Computed values

## Ba2SF2 [P-3m1]
GGA-PBEsol results
remark: without LO-TO splitting
highest-frequency Γ mode without LO–TO splitting: 261 cm^-1

## sodium triniobate [C2/c]
HISS results
remark: doubtful
directionally averaged hole effective mass (harmonic mean): 1.909 m0

## V2ZnCu [P4mm]
r²SCAN results
volume per atom: 13.1 Å3/atom

## Pb2BO3Br [P321]
optB88-vdW results
theoretical band gap E_g: 3.25 eV
observed: band gap = 3.33 eV (UV absorption edge)

## NaHg2GaS4 [I-42m]
PET-OMat-S (machine-learned potential) results
bulk modulus: 44 GPa

## Hf₄Se₄TeS₃ [P3m1]
rVV10 results
largest normal-mode wavenumber at the simulation cell's Brillouin-zone center: 287.2 cm^-1
mixing energy relative to HfSeTe and HfSeS in the P3m1 structure: 9.067 meV atom⁻¹

## Cs₂KPdCl₅F [Cm]
GGA-PBEsol results
remark: doubtful: the average over energy may be far from the value at the Fermi level itself, and can even change the other way
mean density of states in a window of roughly ±0.2 eV centred on E_F: 0.503 states/eV per atom

## YRuGa [P-62m]
LDA results
theoretical band gap E_g: 0.00 eV